Crystal  Space group  System  Theory  Remark  Result  measured
VNb3TaN5  Cm, No. 8  (001) biaxial strain, ε_∥ = -3.6%, ε_⊥ = 0  DFT (PBE)  -  average DOS within approximately ±0.2 eV of the Fermi level 0.136 states/eV per atom  -
Ba2Sn3  Immm  -  MACE-MPA-0 (machine-learned potential)  without LO-TO splitting  ω_max(Γ) 112 1/cm  -
NbN  I41md  -  PET-OMat-S (machine-learned potential)  -  incompressibility 312 GPa  NbN (hexagonal epsilon-NbN, P63/mmc): bulk modulus 373.3 GPa (ceramic, 300 K, ultrasonic interferometry)
CsMnZn3F9  P-6c2  -  PBE+U  -  magnetic moment per atom 0.36 Bohr magnetons per atom  -
Li2Ga2Se3S  Cm  +1% biaxial strain in the (001) plane  PET-MAD-S 1.6 (machine-learned potential)  -  elastic strain energy 0.827 meV atom⁻¹; mean in-plane stress σ_∥ (positive = tensile) 0.569 GPa  -
WZ GaAs  -  at 2 GPa  vdW-DF-cx  -  atomic volume 22.8 Å³/atom  GaAs (F-43m) at ambient pressure: volume 22.59 Å³/atom (diffraction)
ordered Ge0.5Sn1.5C3  Cm, No. 8  -  DFT (PBE)  -  atomic volume 16.8 Å³/atom  -
CoLa2O4  Cmce, No. 64  initial space group Cmce  DFT (PBEsol)  -  atomic volume 12.9 Å³/atom  volume 13.50 Å³/atom (diffraction)